First-principles data

Q: What does DFT-HSE06 give for Mo2O2ICl7 (P1)?
A: The calculated direct band gap is 1.260 eV.

Task: estimate the QSGW result for ilmenite-type lithium metaniobate (R-3) (+2.25% uniaxial deformation along [1-100], cell otherwise fixed).
Answer: calculated direct band gap 6.907 eV
In the lab, unstrained LiNbO3 (R3c) shows a smallest direct gap of 4.12 eV (optical absorption).

Task: estimate the rVV10 result for monoclinic C7H8Te (P2_1).
Answer: calculated direct band gap 2.433 eV

Q: What does DFT-HSE06 give for tetragonal P4 Pb2 Si1 Sn1 (I-4)?
A: The calculated direct band gap is 0.779 eV and the orientationally averaged effective hole mass (harmonic average) is 0.433 m_0.

Q: What does DFT-PBEsol give for orthorhombic Ag2 Ca1 S4 Si1 (Pmn2_1)?
A: The calculated direct band gap is 2.098 eV.

Q: What does DFT-r2SCAN give for rhombohedral BaBiO3 (R-3) (+2.4% shear strain between [0001] and [11-20]) (remark: doubtful: the cells may differ in a second way, such as a distortion that only some of them made, so their differences needn't come from the stated change)?
A: The calculated direct band gap is 1.220 eV.

Task: estimate the mBJ result for tetragonal silver aluminum ditelluride (I-42d) ((100) in-plane biaxial strain of +3%).
Answer: calculated direct band gap 1.904 eV
Experimentally, unstrained AgAlTe2 (chalcopyrite, I-42d) has a band gap of 2.2 eV.

Task: estimate the evGW0@PBEsol result for rhombohedral Cd1 Mg1 Se1 Te1 (R3m) ((10-10) in-plane biaxial strain of +1%).
Answer: calculated direct band gap 1.818 eV

Task: estimate the DFT-HSE06 result for orthorhombic Co1 Cu1 Se4 Sn1 (Imma).
Answer: calculated direct band gap 0.719 eV

Q: What does DFT-HSE06 give for trigonal As1 Ga4 P2 Sb1 (P3m1) ((0001) in-plane biaxial strain of -1.5%)?
A: The calculated direct band gap is 0.440 eV.

Task: estimate the DFT-HSE06 result for orthorhombic Cs3 Na1 S4 (Immm).
Answer: calculated direct band gap 2.666 eV

Task: estimate the DFT-PBEsol result for rhombohedral Cl6 Cu2 In1 Tl1 (R-3) (uniaxially strained by -1.5% along [11-20]).
Answer: calculated direct band gap 1.188 eV

Task: estimate the DFT-HSE06 result for orthorhombic yttrium(III) hydride (Pmmn).
Answer: calculated direct band gap 1.946 eV and orientationally averaged effective hole mass (harmonic average) 0.453 m_0
In the lab, YH3 (P-3c1) shows a band gap of 2.45 eV.

Task: estimate the GW (G₀W₀@r2SCAN) result for monoclinic C28H32HgO9 (C2).
Answer: calculated direct band gap 4.494 eV

Task: estimate the evGW0@PBEsol result for monoclinic B2 Ge2 H12 N2 (P2_1/c) (at p = 1 GPa).
Answer: calculated direct band gap 5.969 eV

Task: estimate the GW (G₀W₀@r2SCAN) result for SrAg2Te2 (C2/c).
Answer: calculated direct band gap 2.037 eV

Task: estimate the DFT (LDA) result for Y2O3 (Pbcn).
Answer: calculated direct band gap 4.143 eV
In the lab, Y2O3 (cubic, Ia-3) shows a band gap of 5.6 eV.

Q: What does r2SCAN+D3(BJ) give for rhombohedral Hf2 Pt1 Se6 (R-3)?
A: The calculated direct band gap is 1.284 eV.

Q: What does DSH give for hexagonal silicon(IV) oxide (P6_322) (uniaxially strained by -0.8% along [11-20])?
A: The calculated direct band gap is 10.63 eV and the median optical transition energy E_med is 19.34 eV.
When unstrained SiO2 (P42/mnm) is measured, the optical gap is 8.75 eV (single crystal, 290 K, optical absorption threshold).

Task: estimate the RS-DDH result for ZrTiO4 (P-421m) (+2% uniaxial strain along [001], other dimensions held).
Answer: calculated direct band gap 3.921 eV
As measured, unstrained ZrTiO4 (alloy, Pbcn) has a band gap of 3.65 eV (diffuse reflectance at room temperature).

Task: estimate the DFT-HSE06 result for orthorhombic Hg4 Mg1 Se1 Te4 (Imm2).
Answer: calculated direct band gap 0.391 eV and orientationally averaged effective hole mass (harmonic average) 0.331 m_0

Task: estimate the M11 result for orthorhombic Cd2 Cu1 Ga1 S4 (Pmn2_1) (in the CuCd2GaSe4 lattice).
Answer: calculated direct band gap 6.482 eV and median optical transition energy E_med 11.88 eV

Task: estimate the r2SCANh result for monoclinic C5H13O3P (P2_1/c) (at p = 1 GPa).
Answer: calculated direct band gap 6.706 eV

Task: estimate the HSE12 result for rhombohedral Hg3 Mg1 Te4 (R3m).
Answer: calculated direct band gap 0.692 eV

Task: estimate the DFT-HSE06 result for rhombohedral Al1 Ga2 In4 P7 (R3m) (+1% uniaxial deformation along [1-100], cell otherwise fixed).
Answer: calculated direct band gap 1.509 eV

Task: estimate the DFT-HSE06 result for orthorhombic Cd5 S3 Te2 (Imm2).
Answer: calculated direct band gap 1.124 eV

Task: estimate the DFT-HSE06 result for tetragonal Ge2 O6 Sn3 Zn1 (P4mm) (at p = 2 GPa).
Answer: calculated direct band gap 1.631 eV and orientationally averaged effective hole mass (harmonic average) 1.258 m_0

Task: estimate the DFT (LDA) result for Cs4RbCuSb2 (R-3m) (-1% uniaxial strain along [1-100]).
Answer: calculated direct band gap 0.625 eV

Q: What does r2SCANh give for tetragonal Ga1 Hg2 Li1 Te4 (I-4)?
A: The calculated direct band gap is 1.342 eV.

Q: What does DD-r2SCANH give for CdTiN2 (P3m1) (on the lattice of ZnTiN2)?
A: The calculated direct band gap is 2.440 eV.

Q: What does DSH give for H4PbNCl3 (R3)?
A: The calculated direct band gap is 4.897 eV.

Task: estimate the HSE06+D3(BJ) result for monoclinic Br2 I1 O1 Ta1 (C2/m).
Answer: calculated direct band gap 2.415 eV